{"compound": "CaCl2-type TiO2", "space_group": "Pnnm", "system": "H substituting for O, under -1.5% of biaxial strain in the (100) plane, 3.12% H", "method": "DFT (LDA)", "theoretical max. energy gap near EF [eV]": 1.855, "theoretical occupied-unoccupied gap [eV]": 0.000, "expt.": "TiO2 (TiO2(B)): band gap = 3.0 eV (n-type)"}
{"compound": "CsAgO", "space_group": "I4/mmm", "system": "Pb substituting for Ag, 8.33% Pb", "method": "DFT-PBEsol", "theoretical max. energy gap near EF [eV]": 1.110, "theoretical occupied-unoccupied gap [eV]": 0.173}
{"compound": "trigonal HfSSe", "space_group": "P-3m1", "method": "HSE03", "theoretical max. energy gap near EF [eV]": 0.658, "theoretical occupied-unoccupied gap [eV]": 0.658}
{"compound": "CoSb3 skutterudite", "method": "PBE0", "theoretical max. energy gap near EF [eV]": 1.384, "theoretical occupied-unoccupied gap [eV]": 1.384, "expt.": "band gap = 0.04 eV (from Shubnikov-de Haas data, p-type)"}
{"compound": "InGaAlSb3", "space_group": "Imm2", "system": "Ge substituting for Sb (next to 2 Ga and 2 In), 6.67% Ge", "method": "PBE+D3(BJ)", "theoretical max. energy gap near EF [eV]": 0.203, "theoretical occupied-unoccupied gap [eV]": 0.000}
{"compound": "tetragonal AlBAs2", "space_group": "P-4m2", "method": "PBE+D3(BJ)", "theoretical max. energy gap near EF [eV]": 0.631, "theoretical occupied-unoccupied gap [eV]": 0.631}
{"compound": "rhombohedral ordered InP0.5As0.5", "space_group": "R3m", "method": "r2SCANh", "theoretical max. energy gap near EF [eV]": 0.833, "theoretical occupied-unoccupied gap [eV]": 0.833}
{"compound": "InGaO3", "space_group": "R-3", "method": "HSE06@PBE", "theoretical max. energy gap near EF [eV]": 2.948, "theoretical occupied-unoccupied gap [eV]": 2.948, "expt.": "InGaO3 (β-Ga2O3 type, C2/m): band gap = 3.3 eV (approximate)"}
{"compound": "trigonal ordered CdS0.5Se0.5", "space_group": "P3m1", "system": "point defect Te_Se (site 1 of 3), on 1 of 9 sublattice sites", "method": "TPSS", "theoretical max. energy gap near EF [eV]": 0.627, "theoretical occupied-unoccupied gap [eV]": 0.627}
{"compound": "orthorhombic GeSi2", "space_group": "Imm2", "system": "neutral point defect Ge_Si (next to 4 Si), 30-atom supercell", "method": "DFT-PBEsol", "remark": "doubtful: the k-points may have missed a band edge, or a crossing of bands", "theoretical max. energy gap near EF [eV]": 0.506, "theoretical occupied-unoccupied gap [eV]": 0.506}
{"compound": "Zn3S2Se", "space_group": "P3m1", "system": "As substituting for S (site 2 of 2), 1 in 8", "method": "DFT-PBE", "remark": "doubtful: the moment doesn't fit the electron count, so bands are partly filled on this k-mesh", "theoretical max. energy gap near EF [eV]": 1.661, "theoretical occupied-unoccupied gap [eV]": 0.000}
{"compound": "ScSi2NbO8", "space_group": "I-4m2", "system": "Ge substituting for Si (site 1 of 2), 1 in 6", "method": "DFT (LDA)", "theoretical max. energy gap near EF [eV]": 2.845, "theoretical occupied-unoccupied gap [eV]": 2.845}
{"compound": "trigonal SnGe9Si2", "space_group": "P3m1", "system": "neutral point defect Sn_Si (site 1 of 2), 36-atom supercell", "method": "PBE0", "theoretical max. energy gap near EF [eV]": 0.405, "theoretical occupied-unoccupied gap [eV]": 0.405}
{"compound": "SiGe", "space_group": "P-3m1", "system": "neutral Ge-on-Si antisite (next to 4 Si), under -1.2% of biaxial strain in the (0001) plane, 32-atom cell", "method": "PBEsol0", "theoretical max. energy gap near EF [eV]": 1.342, "theoretical occupied-unoccupied gap [eV]": 1.342, "expt.": "Si0.5Ge0.5 (alloy, amorphous): optical gap = 1.43 eV (film, hydrogenated a-Si,Ge:H, about 50 at.% Ge, magnetron sputtered, Tauc plot)"}
{"compound": "monoclinic Y2GeSiO7", "space_group": "Cm", "method": "DFT (LDA)", "theoretical max. energy gap near EF [eV]": 4.141, "theoretical occupied-unoccupied gap [eV]": 4.141}
{"compound": "tetragonal VLuS4", "space_group": "I41/amd", "method": "DFT-PBEsol", "theoretical max. energy gap near EF [eV]": 0.512, "theoretical occupied-unoccupied gap [eV]": 0.512}
{"compound": "rhombohedral ZnCdSeTe", "space_group": "R3m", "system": "neutral point defect Se_Te, 28-atom supercell", "method": "DFT-PBEsol", "theoretical max. energy gap near EF [eV]": 0.678, "theoretical occupied-unoccupied gap [eV]": 0.678}
{"compound": "MgZn2S3", "space_group": "R3m", "system": "In substituting for Zn (site 3 of 4), 1 in 16", "method": "DFT-r2SCAN", "remark": "doubtful: the moment doesn't fit the electron count, so bands are partly filled on this k-mesh", "theoretical max. energy gap near EF [eV]": 2.125, "theoretical occupied-unoccupied gap [eV]": 0.000}
{"compound": "trigonal Zn2Cd3MgS6", "space_group": "P3m1", "method": "HSE06@PBE", "theoretical max. energy gap near EF [eV]": 2.399, "theoretical occupied-unoccupied gap [eV]": 2.399}
{"compound": "trigonal GaB2Al3N6", "space_group": "P31m", "system": "point defect Hg_B, 16.7% Hg substitution", "method": "revTPSS", "remark": "doubtful: the moment doesn't fit the electron count, so bands are partly filled on this k-mesh", "theoretical max. energy gap near EF [eV]": 2.361, "theoretical occupied-unoccupied gap [eV]": 0.000}
{"compound": "tetragonal NbCu3Se4", "space_group": "P-42m", "system": "point defect Ta_Nb, at a (001) biaxial strain of -3% (ordered structure's axes), site fraction 1/4", "method": "DFT-HSE06", "theoretical max. energy gap near EF [eV]": 1.973, "theoretical occupied-unoccupied gap [eV]": 1.973, "expt.": "undoped NbCu3Se4 (P-43m): band gap = 2.14 eV (powder, optical absorption)"}
{"compound": "monoclinic GaAl5As2Sb4", "space_group": "C2", "method": "DFT-PBE", "theoretical max. energy gap near EF [eV]": 0.903, "theoretical occupied-unoccupied gap [eV]": 0.903}
{"compound": "trigonal ordered MoS0.5Se1.5", "space_group": "P3m1", "system": "neutral point defect S_i, 24-atom supercell", "method": "PBE+D3(BJ)", "theoretical max. energy gap near EF [eV]": 0.210, "theoretical occupied-unoccupied gap [eV]": 0.210}
{"compound": "tetragonal HfGeO4", "space_group": "I41/a", "method": "HSE06@PBE", "theoretical max. energy gap near EF [eV]": 5.941, "theoretical occupied-unoccupied gap [eV]": 5.941}